Calculated properties

## rhombohedral ordered InP₀.₇₅As₀.₂₅ (R-3m), -2.4% (10-10) biaxial strain
DFT-PBE results
cell volume per atom: 22 Å³ per atom

## cubic BaPbSn₂O₆ (Fm-3m)
PET-OMat-S (machine-learned potential) results
cell volume per atom: 14 Å³ per atom

## 1T-TaSe2 (P-3m1), +2% biaxial strain in the (0001) plane
DFT (LDA) results
cell volume per atom: 21 Å³ per atom
experiment: unstrained TaSe2 (P63/mmc): volume 21.67 Å³/atom (diffraction)

## Hf2VNbSi4 (Pmmm)
PET-OMAD-S (machine-learned potential) results
cell volume per atom: 16 Å³ per atom

## wurtzite ZnS (P6₃mc), B4-type starting model
PET-MAD-S 1.6 (machine-learned potential) results
cell volume per atom: 20 Å³ per atom
experiment: volume 19.81 Å³/atom (diffraction)

## cubic Ga₄PN₃ (P-43m), at 15 GPa
SevenNet-l3i5+D3(BJ) (machine-learned potential) results
cell volume per atom: 12 Å³ per atom

## rutile GeO₂, uniaxial strain ε = +2% along [100]
DFT-PBEsol results
cell volume per atom: 9 Å³ per atom
experiment: unstrained GeO2 (P42/mnm): volume 9.20 Å³/atom (diffraction)

## Bi-I, uniaxial strain ε = +1.5% along [1-100]
MACE-MPA-0 (machine-learned potential) results
cell volume per atom: 37 Å³ per atom
experiment: unstrained Bi (R-3m): volume 35.38 Å³/atom (diffraction)

## monoclinic ordered In₀.₇₅Sc₀.₂₅N (Pm)
DFT-PBEsol results
cell volume per atom: 15 Å³ per atom

## CsSnIBr₂ perovskite (P4/mmm), uniaxial strain ε = -1% along [110]
DFT (LDA) results
cell volume per atom: 40 Å³ per atom

## hexagonal close-packed Mn, at 6 GPa
MEAM (force field) results
cell volume per atom: 12 Å³ per atom
experiment: Mn (I-43m) at ambient pressure: volume 12.20 Å³/atom (diffraction)

## monoclinic ZnAl₂P₂I₂ (C2), -2% (001) biaxial strain
MACE-MPA-0 (machine-learned potential) results
cell volume per atom: 29 Å³ per atom

## orthorhombic GaAl₂P₂As (Imm2)
DFT-r2SCAN results
cell volume per atom: 21 Å³ per atom

## hexagonal WN (P6₃/mmc)
DFT-PBE results
cell volume per atom: 10 Å³ per atom
experiment: WN (P-6m2): volume 10.23 Å³/atom (diffraction)

## AgI (F-43m)
GFN1-xTB (tight binding) results
cell volume per atom: 36 Å³ per atom
experiment: volume 34.31 Å³/atom (diffraction)

## tetragonal Dy₉Co₂As₄ (P4/mbm)
DFT-PBE results
cell volume per atom: 23 Å³ per atom

## NbWMo2S8 (Imm2), -0.5% biaxial strain in the (010) plane
PBE+D3(BJ) results
cell volume per atom: 17 Å³ per atom

## rhombohedral InAlPSb (R3m), +2% (0001) biaxial strain
DFT-r2SCAN results
cell volume per atom: 28 Å³ per atom

## monoclinic ordered Sn₀.₇₅Si₀.₂₅O₂ (C2/m)
PET-OMat-S+D3(BJ) (machine-learned potential) results
cell volume per atom: 11 Å³ per atom

## LuFe2O4 (C2/m), +2% biaxial strain in the (001) plane
DFT-PBE results
cell volume per atom: 12 Å³ per atom
experiment: unstrained LuFe2O4 (R-3m): volume 12.34 Å³/atom (diffraction)

## hexagonal MgTe (P6₄22)
DFT-PBEsol results
cell volume per atom: 29 Å³ per atom
experiment: MgTe (P63mc): volume 33.00 Å³/atom (diffraction)

## tetragonal TiSi₂N₄ (I-42d)
MACE-MPA-0 (machine-learned potential) results
cell volume per atom: 11 Å³ per atom

## tetragonal Sr₂NbPbO₆ (P4/mmm)
MACE-MPA-0 (machine-learned potential) results
cell volume per atom: 15 Å³ per atom

## monoclinic GeSi₂O₆ (C2), uniaxial strain ε = +1.5% along [010]
PET-OMat-S (machine-learned potential) results
cell volume per atom: 14 Å³ per atom

## Ge2SiN4 (P21/m), +2% uniaxial strain along [001]
PET-MAD-S 1.6 (machine-learned potential) results
cell volume per atom: 12 Å³ per atom

## orthorhombic NbMo (Cmmm), -3% (001) biaxial strain
DFT (LDA) results
cell volume per atom: 16 Å³ per atom

## monoclinic Zr₃CN₂ (C2/m), ordered C2/m structure with 44% unlike-atom pairs
DFT-r2SCAN results
cell volume per atom: 12 Å³ per atom

## rhombohedral BAlAsSb (R3m), at 4 GPa
PET-OMat-S (machine-learned potential) results
cell volume per atom: 19 Å³ per atom

## K2TaNbO6 (P4/mmm)
SevenNet-0 (machine-learned potential) results
cell volume per atom: 13 Å³ per atom

## InAgO (Cmme)
DFT-PBE results
cell volume per atom: 21 Å³ per atom

## α-Si₃N₄ (P31c), at 6 GPa
GFN1-xTB (tight binding) results
cell volume per atom: 11 Å³ per atom
experiment: Si3N4 (P31c) at ambient pressure: volume 10.49 Å³/atom (diffraction)

## Ti2ZrMoC4 (C2/m)
DFT-PBE results
cell volume per atom: 11 Å³ per atom